DFT results

B1 AlN; PBEsol; bulk modulus B 262 GPa [experiment: bulk modulus = 295 GPa (powder, diamond anvil cell equation of state)]
NiRuHf2 (space group P4/mmm), -1% biaxial strain in the (001) plane; PBEsol; average in-plane stress (tensile positive) -2.937 GPa
Sn2Nb (space group Fddd), +1% uniaxial strain along [010]; PBE; DOS within ~0.4 eV of EF 0.507 states/eV per atom
IrSb3 (space group Im-3); r²SCAN; volume 25 Å³ per atom [experiment: volume = 24.76 Å³/atom (diffraction)]